{"formula": "rhombohedral AgLiCl2", "sg": "R-3m", "case": "+1.6% uniaxial strain along [1-100], other dimensions held", "xc": "SevenNet-l3i5 (machine-learned potential)", "remark": "without LO-TO splitting", "highest-frequency Γ mode without LO–TO splitting [cm^-1]": 245}
{"formula": "trigonal Ga2InScO6", "sg": "P-3m1", "xc": "r2SCAN", "remark": "without LO-TO splitting", "highest-frequency Γ mode without LO–TO splitting [cm^-1]": 687}
{"formula": "trigonal GaIn3Se3S", "sg": "P3m1", "case": "-3% biaxial strain in the (0001) plane", "xc": "PBE+D3(BJ)", "remark": "without LO-TO splitting", "highest-frequency Γ mode without LO–TO splitting [cm^-1]": 294}
{"formula": "cubic PbRbCsCl6", "sg": "F-43m", "xc": "LDA", "remark": "without LO-TO splitting", "highest-frequency Γ mode without LO–TO splitting [cm^-1]": 275}
{"formula": "rhombohedral Ga4P2AsSb", "sg": "R3m", "xc": "PBEsol+D3(BJ)", "remark": "without LO-TO splitting", "highest-frequency Γ mode without LO–TO splitting [cm^-1]": 373}
{"formula": "tetragonal BiOBr", "sg": "P4/nmm", "case": "+0.8% biaxial strain in the (001) plane", "xc": "PBE+D3(BJ)", "remark": "without LO-TO splitting", "highest-frequency Γ mode without LO–TO splitting [cm^-1]": 444}
{"formula": "3R-MoSe2", "case": "-2% biaxial strain in the (0001) plane", "xc": "GFN1-xTB (tight binding)", "remark": "doubtful: it relaxed to a cell whose proportions differ from the given one's by over 8%; without LO-TO splitting", "highest-frequency Γ mode without LO–TO splitting [cm^-1]": 296, "lab value": "MoSe2 (2H, P63/mmc): highest zone-centre phonon 353 cm⁻¹ (few layers, film, 2 layers, 300 K, confocal Raman)"}
{"formula": "rhombohedral Sn2Zn2C3", "sg": "R3m", "xc": "SevenNet-l3i5 (machine-learned potential)", "remark": "without LO-TO splitting", "highest-frequency Γ mode without LO–TO splitting [cm^-1]": 685}
{"formula": "orthorhombic HfGeO4", "sg": "Cmmm", "xc": "PBEsol", "remark": "without LO-TO splitting", "highest-frequency Γ mode without LO–TO splitting [cm^-1]": 799}
{"formula": "cubic RbBr", "sg": "Pm-3m", "xc": "LDA", "remark": "without LO-TO splitting", "highest-frequency Γ mode without LO–TO splitting [cm^-1]": 89, "lab value": "RbBr (Fm-3m): highest zone-centre phonon 88 cm⁻¹ (film, far-infrared transmission)"}
{"formula": "rhombohedral Al2NP", "sg": "R3m", "xc": "rVV10", "remark": "without LO-TO splitting", "highest-frequency Γ mode without LO–TO splitting [cm^-1]": 623}
{"formula": "trigonal SnGeSi4", "sg": "P3m1", "case": "+1.5% uniaxial strain along [1-100], other dimensions held", "xc": "LDA", "remark": "without LO-TO splitting", "highest-frequency Γ mode without LO–TO splitting [cm^-1]": 474}
{"formula": "wurtzite InSb", "xc": "PBE+D3", "remark": "without LO-TO splitting", "highest-frequency Γ mode without LO–TO splitting [cm^-1]": 173, "lab value": "InSb (F-43m): highest zone-centre phonon 184.8 cm⁻¹"}
{"formula": "monoclinic ordered InP0.625As0.375", "sg": "Pm", "xc": "SevenNet-l3i5 (machine-learned potential)", "remark": "without LO-TO splitting", "highest-frequency Γ mode without LO–TO splitting [cm^-1]": 321}
{"formula": "LiNbO3-type TaLiO3", "case": "-1.5% uniaxial strain along [11-20]", "xc": "r2SCAN", "remark": "without LO-TO splitting", "highest-frequency Γ mode without LO–TO splitting [cm^-1]": 920}
{"formula": "B2 AlRu", "sg": "Pm-3m", "case": "+2.4% biaxial strain in the (001) plane, other dimensions held", "xc": "revTPSS", "remark": "without LO-TO splitting", "highest-frequency Γ mode without LO–TO splitting [cm^-1]": 300}